DFT results

Within vdW-DF-cx, orthorhombic Cs2Ba3P4O14 (space group No. 19) is found to have a unit cell dimension a of 8.986 Å, a unit cell dimension b of 9.552 Å and a cell length c of 18.739 Å. Experiment gives it a = 9.017, b = 9.606, c = 18.689 Å (296 K, diffraction, on the paper's own axes).